Simulation summary

| compound | symmetry | case | measured | theory | remark | result |
|---|---|---|---|---|---|---|
| Tb11Au4In9 | Cmmm | - | - | DFT (r2SCAN) | 4f moments left out | magnetization M 0.00 μ_B/atom |
| Sr4OCl6 | P6_3mc | - | - | DFT (r2SCAN) | - | modulus of rigidity (G) 16 GPa; elastic modulus (E) 42 GPa |
| Ga2AlN3 | Imm2 | (010) surface | - | DFT (r2SCAN) | - | IP 6.04 eV |
| Fe9Ga7O24 | P1 | - | - | DFT (r2SCAN) | - | magnetization M 0.12 μ_B/atom |
| Y3Cu | Pnma | - | - | DFT (r2SCAN) | - | mass per unit volume 4.96 g cm⁻³; decomposition energy (negative if stable) 12 meV atom⁻¹; cohesive energy Ec 4.17 eV/atom; DOS at EF 1.04 per eV per atom |
| PbZrO4 | P2/c | - | - | DFT (r2SCAN) | - | theoretical direct gap Eg^dir 2.41 eV |
| YBO3 | Cmcm | - | YBO3 (monoclinic pseudo-vaterite, C2/c): bulk modulus = 164 GPa (high-pressure powder XRD) | hybrid DFT (HSE06) | - | E (HSE06) 258 GPa; modulus of rigidity (G) 102.7 GPa; bulk modulus 175 GPa |
| Na3Au2Sn | Fmm2 | - | - | DFT (r2SCAN) | - | volume 23.3 Å³/atom |